Computed values

According to HSE06, PdUS2 in P21/c, #14 has a theoretical band gap of 1.19 eV. According to r2SCAN+rVV10, Sc2Ge2Se5 in P-3m1, #164 has a shear modulus μ of 25 GPa and an E of 63 GPa. According to HSEsol, BaScHfSbS6 in Pc, #7 has a volume per atom of 23.6 A^3/atom. At the r2SCAN level, TlCu2SbS4 in C222, #21 (remark: without scattering by electrons) shows a lattice thermal conductivity along the a axis at room temperature from the Boltzmann transport equation with r2SCAN of 0.97 W m-1 K-1, a κ_lat,b (300 K, BTE, r2SCAN) of 0.22 W m-1 K-1, a κL along c at room temperature (r2SCAN-BTE) of 0.91 W m-1 K-1, a mean κ_lat at room temperature with no phonon–isotope scattering (r2SCAN phonon BTE) of 0.70 W m-1 K-1 and a r2SCAN Boltzmann-transport lattice thermal conductivity κl along the best-conducting direction at room temperature of 0.97 W m-1 K-1. According to r2SCAN, Na4Pd2O(101) in P4/nmm, #129 has a γ_surf of 0.48 J/m2. According to Boltzmann equation in r2SCAN, HfWRe2N6 in Cmcm, #63 has a proportion of κL due to wave-like phonon tunnelling at room temperature (Boltzmann equation, r2SCAN) of 0.90 %, a ratio of largest to smallest principal lattice thermal conductivity at room temperature from the phonon Boltzmann equation at the r²SCAN level of 4.17, a lattice thermal conductivity along the least conductive direction at room temperature (BTE, r2SCAN) of 11.00 W m-1 K-1, a mean relative spectral width of the phonon modes at room temperature from Boltzmann transport theory at the r²SCAN level of 0.44 % and a mean phonon thermal conductivity at room temperature calculated with the r2SCAN functional of 32.8 W m-1 K-1. At the r2SCAN+rVV10 level, CaPb4Te5(001) in I4/m, #87 shows an ionization energy of 4.87 eV. At the r2SCAN level, CoNi2Be3 in P-3m1 (spin-orbit: if heavy) shows a r2SCAN resistivity of a square wire of width 8 nm at room temperature, including any spin-orbit correction of 16.6 μΩ-cm. According to r2SCAN, harmonic, LaHfSi4C2N5 in Cmc21, #36 has a r2SCAN-calculated lowest optical vibrational frequency at Γ (minus sign for imaginary modes) of 33 1/cm, a frequency of the top phonon branch at Γ at the r2SCAN level, ignoring LO-TO splitting of 1001 1/cm, a lowest r2SCAN vibrational frequency among modes that double the unit cell (negative for an imaginary mode) of 57 1/cm, a largest imaginary phonon frequency (r2SCAN, given as negative, 0 if none) of 0 1/cm, a maximum phonon frequency (r2SCAN) of 1016 1/cm and a mode-averaged phonon frequency ω_avg from the r2SCAN meta-GGA of 508 1/cm. According to r2SCAN+rVV10, Zn4In2As3I5 in Amm2 has a net magnetization of 0.00 Bohr magnetons per atom. According to r2SCAN+U, Fe2WO5 in Cc has a maximum local magnetic moment of 3.44 Bohr magnetons, a magnetization of 0.00 T and a magnetic energy difference ΔE = E_other − EFM (lowest-energy other order) of -25 meV per magnetic atom. According to r2SCAN, at 300 K with vibrations, Mn2NiBe in P4/nmm has a mean atomic volume at room temperature (r²SCAN, lattice vibrations included) of 11.74 A^3/atom. According to r2SCAN, NaLaCo4P4 in P4/mmm, #123 has a B0 of 104 GPa. According to r2SCAN, Mo2GeSi(20-21) in P-6m2, #187 has a γ_surf of 1.85 J/m2. According to strained cells' levels (r2SCAN, without spin-orbit coupling), BaCu2TiTe4 in P3121 (temperature: 600, bands: hse06, carriers: electrons, doping: 19) has an electron deformation potential of 0.6 eV. According to r2SCAN, YSbO4 in C2/c, #15 has a D_calc of 6.13 g cm⁻³, a formation energy with respect to competing phases of 41 meV per atom and an E_coh per atom of 5.59 eV atom⁻¹. At the r2SCAN level, Mo6IrGe(312) in Pm-3, #200 shows an electron work function of 4.13 eV. At the Boltzmann equation in the hybrid HSE06, with Be's mass set to 87.6 level, BeB4S7 in C2 (temperature: 300, mass of: Be, mass: 87.6) shows an off-diagonal share of the phonon thermal conductivity at room temperature in an HSE06 BTE calculation with the mass of one atomic species changed of 0.57 %, a proportion of heat-carrying phonon scattering due to 4-phonon interactions at room temperature (Peierls-Boltzmann equation, HSE06 hybrid functional, one element assigned a different mass) of 1.9 %, a phonon mean free path at 50% cumulative lattice thermal conductivity at room temperature (BTE, HSE06, one element's mass changed) of 249.1 nm, a HSE06 phonon BTE thermal conductivity in the a direction at room temperature with a modified mass for one atomic species of 26.86 W m-1 K-1, a lattice thermal conductivity along the b axis at room temperature from the Boltzmann transport equation in HSE06 with the atomic mass of one element changed of 24.55 W m-1 K-1 and a κph parallel to c at room temperature from the Peierls–Boltzmann equation at the HSE06 level, with one element assigned a different mass of 24.66 W m-1 K-1. According to HSE06, AgBe3AlO5 in P-3m1, #164 has a theoretical Eg (direct) of 4.11 eV. According to r2SCAN+rVV10, La4As3 in I-43d has a net magnetization of 0.00 Bohr magnetons per atom. At the r2SCAN level, ScTi3B6C(0001) in R3m, #160 shows a γ_surf of 3.57 J/m2. According to r2SCAN, Fe7Ga5Al19 in R-3 has a volume per atom of 14.0 A^3/atom. At the phonons at Γ and the response to a field (r2SCAN+rVV10) level, FeOCl-type ZrNI (temperature: 900, bands: hse06, carriers: electrons, doping: 18) shows a static dielectric constant used in AMSET of 15.6 and an effective polar-optical-phonon (POP) energy of 60 meV. At the r2SCAN level, Ac4AsS3 in C2/m shows a net magnetization of 0.00 Bohr magnetons per atom. At the Boltzmann equation in PET-MAD, on a structure that the potential relaxed and DFT didn't level, InMo2ReO8 in Cm, #8 (temperature: 300) shows a proportion of lattice thermal conductivity due to interband phonon tunnelling at room temperature (Boltzmann transport, machine-learned interatomic potential) of 1.24 %, a relative weight of the four-phonon channel in the scattering of phonons that carry heat, from MLIP-based Boltzmann transport at room temperature of 2.5 %, a cutoff MFP giving half of the total lattice thermal conductivity at room temperature by the BTE with a machine-learned force field of 63.5 nm, a lattice contribution to the a-axis thermal conductivity at room temperature (MLFF + BTE) of 16.02 W m-1 K-1, a lattice thermal conductivity κb at room temperature from BTE calculations with an ML potential of 15.21 W m-1 K-1 and a c-axis phonon thermal conductivity κph at room temperature (Boltzmann transport equation, MLFF) of 7.54 W m-1 K-1. At the G₀W₀@r2SCAN level, Mg2InN in P63/mmc, #194 shows a hot-electron lifetime at 2 eV (G0W0) of 6.2 fs, a hot-electron inelastic mean free path at 2 eV calculated with G0W0 of 9.3 nm, a hot-electron inelastic mean free path at 5 eV calculated with G0W0 of 1.5 nm, a G0W0 quasiparticle lifetime of holes 2 eV below the Fermi level of 6.0 fs and a hole λ_inel (2 eV, G₀W₀) of 2.7 nm. At the r2SCAN level, BaPt2Au in P63/mmc, #194 shows a D_calc of 11.82 g cm⁻³, an E_coh per atom of 4.82 eV atom⁻¹ and a DOS at EF of 0.526 per eV per atom. According to r2SCAN+rVV10, InSn3 in Pm-3m, #221 has a net magnetization of 0.00 Bohr magnetons per atom. According to r2SCAN with the coupling to phonons, ScNb5Cu3 in P4/nmm, #129 (spin-orbit: if heavy) has a r2SCAN electronic specific heat coefficient γ, including any spin-orbit correction of 32.88 mJ/(mol K²). At the G0W0 with spin-orbit coupling level, 2H-WSe2 shows a theoretical band gap of 1.45 eV. Experiment gives it a band gap of 1.32 eV (layered bulk crystal, scanning tunnelling spectroscopy). According to r2SCAN, LiMnSe2 in P-3m1, #164 has an E_f of -1.01 eV atom⁻¹. At the r2SCAN level, GeWO5 in I-4, #82 shows a B0 of 184 GPa.